DFT results

r2SCAN run on Zn4P6N12O in I-43m finished: lattice constant a = 8.023 Å; vs experimental value: a = 8.242 Å